crystal  space group  case  method  remark  result  lab value
β-Si₃N₄(0001) surface  -  5.8 Å film  PBEsol+D3(BJ)  -  calculated smallest direct gap 2.269 eV  bulk Si3N4 (c (cubic), Fd-3m): band gap = 4.8 eV
NbWO₄  #65  -  PBE  -  lowest zone-center optical phonon frequency (negative if imaginary) 135.1 cm^-1  -
zinc-blende ZnSe(110) surface  -  12.2 Å film  MACE-MPA-0+D3(BJ) (machine-learned potential)  -  surface formation energy 0.56 J/m2  surface energy = 0.6 J/m² ((110) face, fracture energy, fracture experiments)
InAlNSb  P3m1  neutral Sb-on-Al antisite, 36-atom cell  PBEsol  -  avg. 1NN radial relaxation around the defect (+ outward, − inward) -0.080 Å; largest displacement magnitude among host-lattice atoms 0.312 Å  -
PtNiCu₂(010) surface  #8  7.9 Å film  EAM (force field)  -  surface formation energy 2.35 J/m2  -
In5GaSe6  Cm  -  r2SCAN+D4  -  calculated E_gap 0.88 eV  -
LiGaS₂  #156  neutral Li antisite on the Ga site (Li_Ga), 36-atom cell, from the pure elements  PET-OMat-S+D3(BJ) (machine-learned potential)  -  energy of formation 0.71 eV  -
WMoS2Te2  P3m1  V substituting for W, 1 in 4  PBE  doubtful: it includes the strain energy of another functional's geometry  substitution energy -0.62 eV  -
SrGa₄(100) surface  #139  8.8 Å film  PBE+D3(BJ)  doubtful  mean density of states in a window of roughly ±0.2 eV centred on EF 0.385 states/eV per atom  -
wurtzite InN(10-10) surface  -  9.2 Å film  PBEsol  -  average distance from each atom to its closest neighbor 2.093 Å; separation of the film's two opposite outermost atomic planes 7.176 Å; shortest interatomic distance 2.040 Å  -
zinc-blende InAs  F-43m  (110) surface, 10.9 Å film  RPBE  doubtful: it includes the strain energy of another functional's geometry  surface formation energy 0.36 J/m2  surface energy = 0.43 J/m² (single crystal, (110) face, indentation)
zinc-blende AlN(110) surface  -  4.6 Å film  HSE06@PBE  -  calculated smallest direct gap 3.465 eV  AlN (F-43m): smallest direct gap = 5.93 eV (film, spectroscopic ellipsometry)